With PBEsol, we obtain for LuScAu2O6 in P2/m, No. 10 (biaxially strained by +3% in the (100) plane) a cell volume per atom of 14 Å³ per atom. With HSE06, we obtain for Hf2ZrTiO8 in I-42m, No. 121 a calculated VBM–CBM gap of 5.2 eV. Calculations on As4Te3 in R-3m, No. 166 (external pressure of 1.5 GPa) with HSE06+D3(BJ) yield a cell volume per atom of 23 Å³ per atom. Calculations on Ta2TiMoP4 in P3m1 with r2SCAN yield a cell volume per atom of 15 Å³ per atom. Calculations on K2ScSbTe3S in Pm, No. 6 (uniaxial [001] strain of +2.4%) with HSE06 yield a calculated Eg (direct) of 1.983 eV. Calculations on α-calcium (uniaxial [111] strain of -1.5%) with PBEsol yield a cell volume per atom of 40 Å³ per atom. As measured, unstrained Ca (Fm-3m) has a volume of 43.34 Å³/atom (diffraction). Calculations on Ba2TeO in P4/mmm, No. 123 with PBEsol yield a calculated VBM–CBM gap of 1.0 eV. Experimentally, Ba2TeO (P4/nmm) has an optical gap of 2.93 eV (for light polarised perpendicular to c, at an unstated temperature, by optical absorption, on a thin flake of a single crystal). With HISS+SOC, we obtain for BaSrTe2O8 in R-3, No. 148 a calculated Eg (direct) of 5.677 eV, a mh* (harmonic average over directions) of 3.039 mₑ, a modulus of rigidity (Hill average) of 12.07 GPa, a Hill-averaged Young's modulus of 32.76 GPa, a second-order elastic constant C11 of 60.37 GPa and a second-order elastic constant C12 of 40.14 GPa. Calculations on LaPt2In2B in P4/mmm with SOGGA yield a formation enthalpy of -0.5 eV per atom. With r2SCAN+D3(BJ)-ATM, we obtain for NaPtPS4 in I4/mcm a cell volume per atom of 23 Å³ per atom. Calculations on CdGdNiGe2 in F222, No. 22 with SevenNet-l3i5 (machine-learned potential) yield a cell volume per atom of 19 Å³ per atom. With PET-OMAD-S (machine-learned potential), we obtain for rock-salt InN in Fm-3m (-0.5% uniaxial strain along [111]) a softest optical mode frequency at q = 0 (negative if unstable) of 295.9 cm⁻¹. Calculations on BaZnO2 (barium zincate) in R-3m, No. 166 with LDA yield a calculated VBM–CBM gap of 2.3 eV. Calculations on RbNa2TaSe4 in I-42m, No. 121 with r2SCAN yield a mh* (harmonic average over directions) of 1.125 mₑ. With SCAN0, we obtain for MgAs4O8 in P-1, No. 2 a calculated VBM–CBM gap of 3.5 eV. Calculations on ordered Ga0.5Al0.5Sb in Pmm2, No. 25 with r2SCAN (remark: doubtful) yield an εs of 14. With r2SCAN+SOC, we obtain for TiMo5 in P2/m, No. 10 a calculated VBM–CBM gap of 0.0 eV. With PBEsol, we obtain for CaIn2O4 in Cmcm (+1.5% biaxial strain in the (100) plane, other dimensions held) an E(ε) − E(0) of 6.117 meV per atom and a mean biaxial stress (tension positive) of 5.022 GPa. Calculations on BeZnSTe in R3m, No. 160 (uniaxial [0001] strain of +0.8%) with DD-RSH-CAM yield a calculated Eg (direct) of 1.853 eV. With MACE-MPA-0 (machine-learned potential), we obtain for AuZn4 in I4/mmm, No. 139 a formation enthalpy of -0.1 eV per atom. With HSE12s, we obtain for Sc2Co in I4/mcm, No. 140 a cell volume per atom of 19 Å³ per atom. In the lab, it shows a volume of 19.04 Å³/atom (diffraction). With HISS, we obtain for BaCaAuAg in F-43m, No. 216 a second-order elastic constant C44 of 5.77 GPa, a ν (Hill average) of 0.373, a longitudinal sound speed in the polycrystalline material of 2.531 km/s, an aggregate shear-wave velocity VS of 1.141 km/s and a Debye temperature (elastic) of 123.0 K. With r2SCAN, we obtain for NiAu2Zn3 in P4/mmm, No. 123 a ρ(300 K) of 9 micro-ohm cm. With HSE06+D3(BJ), we obtain for SnVS4 in P2/m, No. 10 (remark: doubtful: the cell isn't fully relaxed) a DOS near EF (about ±0.2 eV) of 0.125 states/eV per atom, a spin polarization P close to the Fermi level of 64.68 % and a maximum atom-resolved spin moment of 1.164 μB. With WC, we obtain for Pb2Ga2O5 in Ima2, No. 46 (remark: doubtful: it includes the strain energy of another functional's geometry) a formation enthalpy of -1.4 eV per atom. With vdW-DF-cx, we obtain for MgY2O4 in Cmcm, No. 63 an electron band mass of 0.93 mₑ. Calculations on TiWTaC3 in P3m1, No. 156 with optB88-vdW yield a cell volume per atom of 11 Å³ per atom. Calculations on ScCo2Al in Fm-3m (on the lattice of ScCo2Sn) with PET-OMat-S (machine-learned potential) yield a softest optical mode frequency at q = 0 (negative if unstable) of 162.1 cm⁻¹. Calculations on Zr3Ti3Sn2P in P-62m, No. 189 with vdW-DF-cx yield a DOS near EF (about ±0.2 eV) of 0.401 states/eV per atom. With HISS, we obtain for SiC (silicon carbide) in Pmm2, No. 25 a calculated Eg (direct) of 1.803 eV. As measured, SiC (3C, F-43m) has a smallest direct gap of 6.0 eV (298 K). Calculations on ZrIrCu in Cmcm with SevenNet-0 (machine-learned potential) yield a cell volume per atom of 17 Å³ per atom. Calculations on PtRh3 in Pm-3m, No. 221 with r2SCAN (remark: without LO-TO splitting) yield a top zone-centre optical mode of 227 cm⁻¹.